First-principles data

| formula | symmetry | case | method | remark | result | expt. |
|---|---|---|---|---|---|---|
| RbNa<sub>2</sub>TaSe<sub>4</sub> | I-42m, no. 121 | at 4 GPa | DFT-PBEsol | without LO-TO splitting | maximum zone-center phonon frequency (no LO-TO splitting) 283 cm^-1 | - |
| Y<sub>2</sub>Ga<sub>2</sub>Al<sub>3</sub>As<sub>7</sub> | R3m, no. 160 | - | r2SCANh | - | calculated band gap E<sub>g</sub> 1.7 eV | - |
| B2 TiRu | Pm-3m | +4.5% shear strain between [001] and [110] | DFT (LDA) | - | N(E) within ~0.2 eV of E<sub>F</sub> 0.258 states/eV per atom; average v<sub>F</sub> 7.460 10⁵ m/s; E<sub>strain</sub> 8.155 meV per atom; shear stress component 4.139 GPa | - |
| ZrNb<sub>3</sub>C<sub>4</sub> | Pm-3m, no. 221 | - | DFT-PBEsol | - | wavenumber of the lowest-lying optical phonon at the Brillouin zone centre (negative if imaginary) 207.9 cm^-1 | - |
| HfCu<sub>4</sub>Zn | F-43m, no. 216 | - | DFT-PBEsol | without LO-TO splitting | maximum zone-center phonon frequency (no LO-TO splitting) 362 cm^-1 | - |
| MoFe<sub>3</sub>Si<sub>2</sub> | P4/mmm, no. 123 | - | DFT-PBEsol | - | formation enthalpy -0.5 eV atom⁻¹ | - |
| ordered KNa<sub>0.75</sub>Li<sub>0.25</sub>S<sub>0.5</sub>Se<sub>0.5</sub> | Fmm2, no. 42 | - | vdW-DF-cx | - | formation enthalpy -1.3 eV atom⁻¹ | - |
| Nb4C3N | Cmmm | - | DFT-PBEsol | - | N(E) within ~0.2 eV of E<sub>F</sub> 0.307 states/eV per atom | - |
| TiTa<sub>3</sub>Zr<sub>2</sub>N<sub>6</sub> | R32, no. 155 | - | BEEF-vdW | - | average volume per atom 11 Å³ per atom | - |
| ordered CsBr<sub>0.75</sub>I<sub>0.25</sub> | Cmmm, no. 65 | - | r2SCAN+SOC | - | calculated band gap E<sub>g</sub> 4.3 eV | - |
| Ag2Ga2SeSTe2 | C2 | +1% biaxial strain in the (001) plane, other dimensions held | MACE-MPA-0 (machine-learned potential) | without LO-TO splitting | maximum zone-center phonon frequency (no LO-TO splitting) 273 cm^-1 | - |
| MgZrF<sub>6</sub> | C2/m, no. 12 | - | DFT-r2SCAN | doubtful: the cell's symmetry or starting geometry may have kept it from a lower structure | total (electronic + ionic) dielectric constant 5 | - |
| La4PAsSb2 | P2/m | +1% uniaxial strain along [001], other dimensions held | DFT-r2SCAN | without LO-TO splitting | maximum zone-center phonon frequency (no LO-TO splitting) 203 cm^-1 | - |
| ordered Hf<sub>0.25</sub>Zr<sub>0.75</sub>O<sub>2</sub> | Pm, no. 6 | - | r2SCAN+D3(BJ) | - | mean clamped-ion dielectric constant 5.651; static refractive index n(0) averaged over directions 2.377 | - |
| YPb<sub>2</sub>BiO<sub>6</sub> | C2/m, no. 12 | - | DFT (LDA) | - | effective mass of electrons 0.51 m₀ | - |
| Ti<sub>2</sub>NAs | P6<sub>3</sub>/mmc, no. 194 | - | DFT-r2SCAN | - | N(E) within ~0.2 eV of E<sub>F</sub> 0.334 states/eV per atom | - |
| Sr<sub>2</sub>Ag<sub>3</sub>In | Cm, no. 8 | - | DFT-HSE06 | - | average volume per atom 27 Å³ per atom | - |
| LiGeP | P3m1 | - | DFT-PBEsol | - | hole conductivity effective mass (directional harmonic mean) 0.502 m₀; G<sub>Hill</sub> 25.74 GPa; isotropic Young's modulus in the Voigt–Reuss–Hill (VRH) scheme 64.14 GPa; elastic stiffness constant C<sub>11</sub> 122.5 GPa; elastic stiffness constant C<sub>12</sub> 27.54 GPa | - |
| In<sub>2</sub>GaN<sub>3</sub> | P-3m1, no. 164 | +1.5% uniaxial strain along [0001] | DFT-r2SCAN | - | strain averaged over the two transverse directions -0.279 % | - |
| ScPdAuSn | F-43m, no. 216 | - | optB86b-vdW | - | formation enthalpy -0.7 eV atom⁻¹ | - |
| ordered AlP<sub>0.6</sub>Sb<sub>0.4</sub> | I-4m2, no. 119 | - | vdW-DF-C09 | - | hole conductivity effective mass (directional harmonic mean) 0.258 m₀ | - |
| ordered Mg<sub>0.25</sub>Hg<sub>0.25</sub>Zn<sub>0.5</sub>S | P-4m2, no. 115 | - | DFT-PBEsol | - | Debye temperature from elastic constants 270.6 K | - |
| GeInF<sub>5</sub> | C2/c, no. 15 | - | DFT-PBEsol | doubtful: it relaxed to a cell whose proportions differ from the given one's by over 8%; without LO-TO splitting | maximum zone-center phonon frequency (no LO-TO splitting) 540 cm^-1 | - |
| Sc<sub>2</sub>Bi<sub>3</sub>Sb<sub>3</sub>S<sub>12</sub> | R3, no. 146 | - | DFT (LDA) | - | formation enthalpy -0.7 eV atom⁻¹ | - |
| Hf<sub>2</sub>V<sub>3</sub>Co | R-3m, no. 166 | +2% uniaxial strain along [11-20], other dimensions held | AM05 | - | N(E) within ~0.2 eV of E<sub>F</sub> 0.833 states/eV per atom | - |
| AlSbO<sub>4</sub> | Cmmm, no. 65 | - | DFT-r2SCAN | - | average volume per atom 10 Å³ per atom | - |
| AlSiCN | P3m1, no. 156 | - | DFT-r2SCAN | - | G<sub>Hill</sub> 158.4 GPa; isotropic Young's modulus in the Voigt–Reuss–Hill (VRH) scheme 382.4 GPa; elastic stiffness constant C<sub>11</sub> 471.0 GPa; elastic stiffness constant C<sub>12</sub> 119.3 GPa; elastic stiffness constant C<sub>13</sub> 79.44 GPa | - |
| Y<sub>2</sub>SSe<sub>2</sub> | Immm, no. 71 | +3% biaxial strain in the (100) plane | DFT-r2SCAN | - | maximum first-shell Y–neighbour separation r<sub>max</sub> 2.945 angstrom; out-of-plane strain normal to (100) -0.938 % | - |
| GeSiC2 | P-4m2 | +1.2% biaxial strain in the (001) plane | DFT-HSE06 | - | calculated E<sub>g</sub> (direct) 2.603 eV | - |
| Ga<sub>3</sub>PSb<sub>2</sub> | Imm2, no. 44 | - | DFT (LDA) | - | average volume per atom 25 Å³ per atom | - |
| Pd<sub>2</sub>AuAl | P4/mmm, no. 123 | - | r2SCAN+SOC | - | formation enthalpy -0.6 eV atom⁻¹ | - |
| BiCrO<sub>3</sub> | R3c, no. 161 | - | DFT-HSE06 | - | calculated band gap E<sub>g</sub> 3.5 eV | BiCrO3 (monoclinic distorted perovskite, C2/c): band gap = 1.4 eV (powder, soft X-ray emission and absorption) |